Computed values

- V (space group Im-3m): PBEsol volume per atom 13.0 A^3/atom [experimental value: volume 13.73 Å³/atom (diffraction)]
- ordered BeZn0.5Cd0.5Se2 (space group Pc): r2SCAN (remark: without LO-TO splitting) highest-frequency Γ mode without LO–TO splitting 504 cm⁻¹
- SnHfSi2O8 (space group Cmm2): PBEsol formation energy per atom -2.57 eV/atom
- Ge3Si4 (space group R-3m): HSE06 calculated lowest direct bandgap 1.643 eV
- Hf3N4 (space group R-3m): RPA@r2SCAN formation energy per atom -1.65 eV/atom
- AgTa3 (space group Pm-3n): EAM (force field) lowest optical-branch frequency at the BZ center (negative for an imaginary mode) 77.17 cm⁻¹
- ThCr2Si2-type Rh2BaAs2 (space group I4/mmm): HSE06 DOS within ~0.2 eV of EF 0.422 states/eV per atom
- Cs2ThBr5I (space group I4mm): PET-MAD-S 1.6 (machine-learned potential) (remark: without LO-TO splitting) highest-frequency Γ mode without LO–TO splitting 180 cm⁻¹
- PdTiZr (space group I4mm): PBEsol B0 143 GPa
- GaSc3YN5 (space group R3m): r2SCAN hole eff. mass (directional harmonic avg.) 0.641 m_e
- gamma-InSe, +2.4% isotropic strain within the (0001) plane: PET-OMat-S+D3(BJ) (machine-learned potential) (remark: without LO-TO splitting) highest-frequency Γ mode without LO–TO splitting 213 cm⁻¹ [experimental value: unstrained InSe (γ (3R), R3m): highest zone-centre phonon 225 cm⁻¹ (single crystal, A1 nonpolar mode, Raman scattering)]
- B2 AlCo: r2SCAN DOS within ~0.4 eV of EF 0.456 states/eV per atom, G_Hill 139.9 GPa, Young's modulus (Voigt–Reuss–Hill average) 340.3 GPa, maximum phonon frequency at Γ (simulation cell) 379.6 cm⁻¹, Poisson's ratio from the Hill-averaged bulk and shear moduli 0.216, longitudinal sound speed in the polycrystalline material 7.796 km/s [experimental value: Young's modulus 300 GPa]
- Rb2CsSbF6 (space group R3): HSE06 calculated bandgap 5.64 eV
- ordered Ga1.5Al0.5NP (space group Cm): PET-OMat-S+D3(BJ) (machine-learned potential) (remark: without LO-TO splitting) highest-frequency Γ mode without LO–TO splitting 564 cm⁻¹
- Y3AlSb4 (space group R3m): HISS calculated lowest direct bandgap 1.742 eV
- 10H-ZnS (space group P6_3mc): PET-OMAD-S (machine-learned potential) volume per atom 19.2 A^3/atom [experimental value: volume 19.76 Å³/atom (10-layer polytype, diffraction)]
- ScRbGeCl6 (space group P312), -2.25% equibiaxial strain in (10-10), other strain components zero: DSH calculated lowest direct bandgap 6.222 eV
- MoMn5 (space group C2/m): r2SCAN (remark: doubtful) mean radius of the first coordination shell around the manganese site 2.739 Å
- ordered YGa0.5Al0.5 (space group P4/mmm): HSE06 lowest optical-branch frequency at the BZ center (negative for an imaginary mode) 111.4 cm⁻¹
- MgCa2NSb (space group P4/mmm): LDA volume per atom 19.7 A^3/atom
- α-NiS: r2SCAN (remark: without LO-TO splitting) highest-frequency Γ mode without LO–TO splitting 294 cm⁻¹ [experimental value: NiS (R3m): highest zone-centre phonon 370 cm⁻¹ (Raman)]
- GaBAl4N6 (space group Cm): PET-OMAD-S (machine-learned potential) G_Hill 128.9 GPa, Young's modulus (Voigt–Reuss–Hill average) 321.8 GPa, maximum phonon frequency at Γ (simulation cell) 793.2 cm⁻¹, mixing enthalpy with respect to Imm2 GaAl2N3 and Imm2 BAl2N3 21.70 meV/atom, Poisson's ratio from the Hill-averaged bulk and shear moduli 0.248, Vickers hardness predicted by an empirical model 19.47 GPa
- AgKRb4Te2H2 (space group I4/mmm): LDA (remark: doubtful: the cell and its end members may not have kept one structure) mixing enthalpy with respect to P4/mmm Rb2KTeH and P4/mmm Rb2AgTeH -32.30 meV/atom
- CuAu2SiTe4 (space group I-4): PBEsol (remark: without LO-TO splitting) highest-frequency Γ mode without LO–TO splitting 319 cm⁻¹